DFT results

Ga5P3As2 (Cm, monoclinic), at a pressure of 2 GPa; DFT (PBEsol); calculated lowest direct bandgap 1.372 eV [lab value: GaP0.6As0.4 (alloy, F-43m): smallest direct gap = 2.16 eV (polycrystal, 1e+17 carriers per cm³, 300 K, electroreflectance)]
In5Al3P8 (Cm); GFN1-xTB (tight binding); Debye temperature from elastic constants 314.0 K
Mg4Te3S (Cm, monoclinic); PET-MAD-S 1.6 (machine-learned potential); cell volume per atom 30.6 Å^3/atom
WMo3 (C2/m, monoclinic); rev-vdW-DF2; calculated band gap E_g 0.00 eV
Au2N2C2SO (Pm); DD-r2SCANH; calculated lowest direct bandgap 3.712 eV
MgSc3O (Pm-3m), +1.5% shear strain between [110] and [001]; revTPSS; calculated band gap E_g 0.00 eV
CV2 (P-3m1, trigonal), +3.6% shear, axes [0001] and [1-100]; DFT (PBEsol); density of states within about 0.2 eV of the Fermi energy 0.536 states/eV per atom; mean magnitude of the group velocity on the Fermi surface 2.451 10⁵ m/s; E_strain 0.784 meV per atom; τ_shear 0.036 GPa
Cs2LaAgI6 (P-3m1); vdW-DF3-opt1; calculated lowest direct bandgap 2.360 eV
Al4GeHfO10 (Amm2, orthorhombic), at a pressure of 2.5 GPa; PBEsol0+SOC; calculated band gap E_g 6.85 eV
BaMgBiF (P4/nmm, tetragonal), +1% biaxial strain parallel to (001); DFT (PBEsol); E_strain 1.029 meV per atom; ⟨σ_∥⟩ (tension positive) 0.625 GPa
ZrTi2CuIn2 (I4/mmm, tetragonal); DFT (PBEsol); lowest q = 0 optical phonon frequency ν_opt (minus sign if imaginary) 65.48 1/cm
Pt2SSeTe2 (Cm, monoclinic); rVV10; cell volume per atom 23.1 Å^3/atom
ZnCdTe2 (P3m1, trigonal); vdW-DF3-opt1; cell volume per atom 33.3 Å^3/atom
Cd2ZnO3 (Cc, monoclinic); DFT (PBEsol) (remark: without LO-TO splitting); highest phonon wavenumber at q = 0 (without LO–TO splitting) 504 1/cm
KHS (P21/m, monoclinic), +1.2% biaxial strain parallel to (001); r2SCAN meta-GGA; cell volume per atom 23.6 Å^3/atom
CuPbAsO4 (P-1, triclinic); r2SCAN meta-GGA; cell volume per atom 15.3 Å^3/atom
CuNb5 (Cmmm); HSE06 hybrid DFT; calculated band gap E_g 0.00 eV
MgZnO2 (P4/mmm, tetragonal), at a pressure of 10 GPa; HSE06 hybrid DFT; calculated lowest direct bandgap 5.041 eV [lab value: MgZnO2 (alloy, P63mc): band gap = 4.5 eV (film)]
CaAu3Si (I4mm); PET-OMat-S (machine-learned potential) (remark: without LO-TO splitting); highest phonon wavenumber at q = 0 (without LO–TO splitting) 345 1/cm
CoPt (R-3m, rhombohedral), in the RhPt lattice; DFT (PBEsol); magnetic moment 1.06 μB/atom [lab value: unstrained CoPt (CuAu type, P4/mmm): saturation moment per atom = 1 μB (0 K, ordered state)]
GaAl3P3Sb (Cm, monoclinic), at a pressure of 2 GPa; HSE06 hybrid DFT; calculated lowest direct bandgap 1.084 eV
Nb2Ti2CN3 (P2/m, monoclinic); SevenNet-0 (machine-learned potential); modulus of rigidity (Hill average) 113.1 GPa; isotropic Young's modulus in the Voigt–Reuss–Hill (VRH) scheme 297.6 GPa; polycrystalline Poisson's ratio ν (Hill average) 0.316; longitudinal acoustic velocity (polycrystalline average) 7.937 km/s; speed of sound (shear waves, polycrystal) 4.117 km/s; Debye temperature from elastic constants 627.7 K
Zr4SeS3 (I4mm); r2SCAN meta-GGA; cell volume per atom 18.7 Å^3/atom
GaAl2B2N5 (Imm2, orthorhombic), at a pressure of 2 GPa; r2SCAN meta-GGA; lowest q = 0 optical phonon frequency ν_opt (minus sign if imaginary) 184.4 1/cm; orientation-averaged phonon thermal conductivity at room temperature 50.22 W/m-K; mean κ_lat of the monoisotopic crystal at room temperature 52.30 W/m-K
SrCa (R-3m, rhombohedral); DFT (PBEsol); electron-phonon resistivity at 300 K 28.2 μΩ·cm
CaTlInBr3Cl (Cm, monoclinic); DFT (PBEsol); electron effective mass m* 0.56 mₑ
Au2Na5Ag (P-4m2, tetragonal); DFT (PBEsol); enthalpy of formation -0.11 eV/atom
Zr2PdNiCu2In2 (P-4m2, tetragonal); r2SCAN meta-GGA; density of states within about 0.2 eV of the Fermi energy 0.397 states/eV per atom
CsAlSeS (Ama2, orthorhombic), +1% strain applied along the [001] axis; r2SCAN meta-GGA; E_strain 0.121 meV per atom; axial stress under uniaxial loading (tensile positive) 0.107 GPa
MgHfPtZn (F-43m, cubic), -1.5% biaxial strain parallel to (001); MACE-MPA-0 (machine-learned potential); cell volume per atom 17.1 Å^3/atom
Cs3TlF4 (R3m, rhombohedral), -2% biaxial strain parallel to (0001); RS-DDH; calculated band gap E_g 6.88 eV
Mg5S4Se (R3m, rhombohedral); DFT (PBEsol); Debye temperature from elastic constants 319.8 K